Calculated properties

* CdZn2O3 in #36: r²SCAN+rVV10 volume per atom 13.0 Å^3/atom
* germanium phosphide in #194: r2SCAN volume per atom 23.1 Å^3/atom; vs observed: GeP (C2/m): volume 20.75 Å³/atom (90 K, diffraction)